In the lab, unstrained BP (zinc blende, F-43m) shows a highest zone-centre phonon of 794 cm⁻¹ (300 K, Raman scattering). BP (P-6m2) (+2% biaxial strain in the (0001) plane) was studied in GFN1-xTB (tight binding) (remark: without LO-TO splitting), where its maximum zone-center phonon frequency (no LO-TO splitting) equals 832 cm⁻¹.

Ag3Sb (P-6m2) (+2% biaxial strain in the (0001) plane, other dimensions held) was studied in DFT-PBEsol, where its ΔE vs. the undeformed cell equals 8.273 meV atom⁻¹ and its mean in-plane stress σ∥ (positive = tensile) equals 3.465 GPa.

Pb5Hf4ZrO15 (Cmm2) (-1% biaxial strain in the (001) plane) was studied in MACE-MPA-0 (machine-learned potential), where its cell volume per atom equals 14.6 Å3/atom.

W15Co (Pm-3m) was studied in DFT-PBE, where its magnetic moment per atom equals 0.11 μ_B/atom.

Ga4As3Bi (Pmm2) (at 2 GPa) was studied in DFT-PBEsol, where its cell volume per atom equals 23.9 Å3/atom.

As measured, MgF2 (P42/mnm) has a volume of 10.87 Å³/atom (diffraction). tetragonal MgF2 (started as Pnnm) was studied in DFT (LDA), where its cell volume per atom equals 10.4 Å3/atom.

IrAl5 (R-3c) (+0.8% biaxial strain in the (0001) plane) was studied in DFT-PBEsol, where its DOS near EF (about ±0.4 eV) equals 0.428 states/eV per atom, its ΔE vs. the undeformed cell equals 1.371 meV atom⁻¹ and its mean in-plane stress σ∥ (positive = tensile) equals 1.821 GPa.

Within DFT-r2SCAN, InAlPSb (P3m1) is found to have a DOS near EF (about ±0.2 eV) of 0.035 states/eV per atom.

3R-LaCuO2 was studied in DFT-PBEsol, where its calculated VBM–CBM gap equals 2.41 eV.

Cd2SSe (Cm) (+1% biaxial strain in the (100) plane) was studied in DFT-PBE, where its cell volume per atom equals 27.9 Å3/atom.

Pb2TiNbO6 (P4/mmm) (at 5 GPa) was studied in r2SCAN+rVV10, where its calculated VBM–CBM gap equals 0.00 eV.

SnSi5Ge6 (C2) was studied in PET-MAD-S 1.6 (machine-learned potential), where its bulk elastic modulus equals 73 GPa.

In experiments on C (R-3m), the volume is 8.74 Å³/atom (diffraction). rhombohedral graphite (C) (started as R-3m (form 2)) was studied in GFN1-xTB (tight binding), where its cell volume per atom equals 8.6 Å3/atom.

MoFeNi2 (Pmmm) (+1% biaxial strain in the (001) plane) was studied in MACE-MPA-0 (machine-learned potential), where its cell volume per atom equals 12.5 Å3/atom.

Within DFT (LDA), Na3SbSeS3 (R3m) (-2.25% biaxial strain in the (0001) plane, other dimensions held) is found to have a me* of 0.72 m_e.

Within DFT (LDA), a two-dimensional structure of In6Te3SeS2 (remark: doubtful) is found to have an ionisation energy of 5.81 eV.